Simulation summary

crystal	space group	theory	result	experiment
cubic Ce₃Pd₃Bi₄	I-43d	vdW-DF2	ΔE_f -0.8 eV atom⁻¹	-
SbSeI	Pnma	DFT (r2SCAN)	unit-cell parameter a 9.025 Å; lattice constant b 4.169 Å; lattice constant c 10.816 Å	a = 8.698, b = 4.127, c = 10.412 Å (diffraction, on the paper's own axes)